First-principles data

With PET-OMat-S (machine-learned potential), we obtain for orthorhombic ordered SnSe0.8Te0.2 in Immm a volume of 28.8 Å³/atom.

With EAM (force field), we obtain for Cu3Au-type PtCu3 (under biaxial strain of -2% in the (110) plane) a volume of 11.6 Å³/atom.

Calculations on tetragonal V2Mn4GeSi in I4mm with MACE-MPA-0 (machine-learned potential) yield a volume of 11.8 Å³/atom.

Calculations on Pb4Al6O12Te in I-43m with DFT (PBEsol) yield a volume of 18.2 Å³/atom.

With hybrid DFT (HSE06), we obtain for simple cubic BaBiO3 a volume of 16.6 Å³/atom. Experiment gives BaBiO3 (C2/m) a volume of 16.51 Å³/atom (diffraction).

With hybrid DFT (HSE06), we obtain for orthorhombic magnesium mercury zinc selenide MgHgZn3Se5 in Imm2 a volume of 24.9 Å³/atom.

With hybrid DFT (HSE06), we obtain for La2Te2HF in P-6m2 a volume of 23.4 Å³/atom.

Calculations on hexagonal Au5Li intermetallic in P-62m with PET-OMat-S (machine-learned potential) yield a volume of 17.4 Å³/atom.

Calculations on orthorhombic Hf3SiC in Cmcm (under biaxial strain of -0.8% in the (001) plane) with DFT (r2SCAN) yield a volume of 16.2 Å³/atom.

Calculations on hexagonal Y3IrCuNiAl3 in P-62m with PET-OMat-S (machine-learned potential) yield a volume of 19.1 Å³/atom.

With DFT (PBEsol), we obtain for monoclinic palladium nickel silicide PdNi7Si8 in Cm a volume of 12.2 Å³/atom.

With DFT (r2SCAN), we obtain for monoclinic GaAlBAs3 in Cm a volume of 19.5 Å³/atom.

With DFT (r2SCAN), we obtain for tetragonal copper zinc hafnium sulfide Cu2ZnHfS4 in P-42m a volume of 19.7 Å³/atom.

With PET-OMat-S (machine-learned potential), we obtain for monoclinic HfNbSiGe in P21/m a volume of 17.0 Å³/atom.

Calculations on monoclinic HfTi2PdNi3P4 in Pm (at 6 GPa) with PET-MAD-S 1.6 (machine-learned potential) yield a volume of 13.7 Å³/atom.

Calculations on trigonal Ti2WMoCo8 intermetallic in P3m1 with DFT (PBEsol) yield a volume of 11.7 Å³/atom.

With DFT (r2SCAN), we obtain for Ag2Cr2O7 in C2/m a volume of 14.4 Å³/atom. When Ag2Cr2O7 (P-1) is measured, the volume is 13.74 Å³/atom (diffraction).

Calculations on trigonal scandium carbide Sc2C in P-3m1 (under biaxial strain of -2.25% in the (0001) plane) with OFR2 yield a volume of 17.0 Å³/atom.

With DFT (r2SCAN), we obtain for triclinic yttrium tantalum oxide Y4Ta2O11 in P-1 a volume of 12.6 Å³/atom.

With DFT (PBEsol), we obtain for rhombohedral hafnium niobium tungsten carbide Hf2Nb2WC5 in R3m a volume of 11.3 Å³/atom.

With HSEsol, we obtain for tetragonal Zn4NiCuGa2 intermetallic in P4/mmm a volume of 13.7 Å³/atom.

Calculations on CaH2Te2 in P-3m1 with r²SCAN+rVV10 yield a volume of 27.1 Å³/atom.

With DFT (PBEsol), we obtain for tetragonal titanium iron palladium antimonide Ti2FePdSb2 in I-42d (at 2.5 GPa) a volume of 17.5 Å³/atom.

Calculations on rhombohedral TlSbTe2 in R3m with PET-OMat-S (machine-learned potential) yield a volume of 35.3 Å³/atom. Experimentally, TlSbTe2 (R-3m) has a volume of 32.93 Å³/atom (diffraction).